Computed values

PET-OMat-S (machine-learned potential) gives VZr2Se3S3 (P1) (remark: doubtful: it includes the strain energy of another functional's geometry) a formation energy of -1.2 eV per atom.

DFT-r2SCAN predicts that orthorhombic Sn$_{3}$PbSe$_{4}$ (Cmmm, #65) has a formation energy of -0.5 eV per atom.

DFT-PBEsol predicts that cubic aluminium orthovanadate (AlVO$_{4}$) (F$\bar{4}$3m, #216) has a Poisson's ratio (Hill average) of 0.393, a longitudinal speed of sound in a polycrystal of 8.289 km/s, a transverse speed of sound in a polycrystal of 3.483 km/s and an elastic Debye temperature of 423.7 K.

HISS gives orthorhombic Zr$_{3}$SiSe (Cmcm, #63) (+2.4% biaxial strain in the (001) plane) a density of states within about 0.2 eV of the Fermi level of 0.300 states/eV per atom, an energy relative to the unstrained cell of 12.65 meV/atom and a mean in-plane stress, positive in tension of 3.891 GPa.

DFT-PBEsol predicts that tetragonal perovskite potassium metaniobate (-4.5% uniaxial strain along [001], other dimensions held) (remark: doubtful: two programs disagree under PBEsol; without LO-TO splitting) has a highest zone-center phonon frequency of 568 cm⁻¹. Experimentally, unstrained KNbO3 (orthorhombic perovskite, Amm2) has a highest zone-centre phonon of 600 cm⁻¹ (ceramic, 300 K, Raman).

DFT-r2SCAN gives tetragonal SrCsH$_{2}$F (P4/mmm, #123) a lowest optical phonon at the zone centre (negative if imaginary) of 44.65 cm⁻¹, a mean electronic relative permittivity of 2.742, a long-wavelength refractive index (mean over directions) of 1.656 and a birefringence (extraordinary less ordinary index) of -0.012.

rVV10 predicts that rhombohedral Sc$_{2}$N (R$\bar{3}$m, #166) has a lowest optical phonon at the zone centre (negative if imaginary) of 56.85 cm⁻¹.

DFT-PBEsol gives orthorhombic SnPdAg (Amm2, #38) (on the lattice of AgInSn) a density of states within about 0.2 eV of the Fermi level of 0.409 states/eV per atom, a mean Fermi velocity of 7.329 10⁵ m/s, a Drude plasma energy (mean over directions) of 5.783 eV and a resistivity times mean free path, ρλ (mean over directions) of 13.10 10⁻¹⁶ Ω m².

TM predicts that Rb2K2BeAsP (R3m) has a hole mass (harmonic mean over directions) of 1.807 m_e and an energy of mixing from Rb2K2BeAs2 and Rb2K2BeP2 in the R-3m structure of 0.411 meV/atom.

DFT-PBEsol gives Ba2Sc2O5 (P4/mmm) a bulk modulus of 117 GPa.

DFT-PBEsol gives orthorhombic TiSi$_{3}$C$_{4}$ (Amm2, #38) a lowest optical phonon at the zone centre (negative if imaginary) of 184.7 cm⁻¹, a mean electronic relative permittivity of 10.38, a mean lattice thermal conductivity at 300 K of 123.1 W/(m K), a mean lattice thermal conductivity at 300 K with a single isotope of each element of 136.5 W/(m K) and a long-wavelength refractive index (mean over directions) of 3.222.

optB88-vdW predicts that NiAs-type baria (P6$_{3}$/mmc, #194) (remark: doubtful: the result may have an error that comes from the set-up or the analysis; without LO-TO splitting) has a highest zone-center phonon frequency of 438 cm⁻¹. In experiments on BaO (Fm-3m), the highest zone-centre phonon is 146 cm⁻¹ (infrared TO mode).

DFT-r2SCAN predicts that trigonal LiRbTeBr$_{6}$ (P312, #149) has a static dielectric constant of 9.

DFT-HSE06 gives tetragonal Ga$_{2}$Se$_{2}$Te (I4$_{1}$md, #109) (-4.5% biaxial strain in the (110) plane) a computed band gap of 2.4 eV.

DFT-PBEsol gives orthorhombic InAuNi (Imma, #74) an elastic Debye temperature of 266.5 K.

DFT-r2SCAN gives MgCdSe2 (Cm) (at 1 GPa) (remark: without LO-TO splitting) a highest zone-center phonon frequency of 300 cm⁻¹.

DFT-PBEsol gives tetragonal Al$_{4}$GaP$_{5}$ (I$\bar{4}$, #82) a bulk modulus of 87 GPa.

DFT-PBEsol gives orthorhombic PdTl$_{2}$Cl$_{3}$Br (Amm2, #38) (+1.6% uniaxial strain along [001]) (remark: without LO-TO splitting) a highest zone-center phonon frequency of 327 cm⁻¹.

PET-OMat-S (machine-learned potential) gives tetragonal B$_{7}$N$_{4}$P$_{3}$ (I$\bar{4}$m2, #119) a shear modulus (Hill average) of 206.9 GPa, a Young's modulus (Hill average) of 481.7 GPa, an elastic constant C11 of 506.9 GPa, an elastic constant C12 of 56.06 GPa, an elastic constant C13 of 134.7 GPa and an elastic constant C33 of 488.6 GPa.

GAM predicts that AlB2-type TaB2 (P6/mmm) has a resistivity times mean free path, ρλ (along c) of 5.170 10⁻¹⁶ Ω m².

mBEEF predicts that Ba2HgS2Br2 (C2/m) has a volume of 40 Å³ per atom.

r2SCAN+rVV10 predicts that cubic Bi$_{3}$Rh$_{4}$Nb$_{4}$Sb (P$\bar{4}$3m, #215) has a net magnetic moment of 0.3 μB per atom.

rVV10 predicts that rhombohedral zirconium(IV) telluride (ZrTe$_{2}$) (R$\bar{3}$m, #166) (+1% biaxial strain in the (0001) plane) has a lowest optical phonon at the zone centre (negative if imaginary) of 93.85 cm⁻¹.

r2SCAN+rVV10 predicts that monoclinic K$_{2}$NaCsI$_{4}$ (P2/m, #10) has a hole mass (harmonic mean over directions) of 1.048 m_e.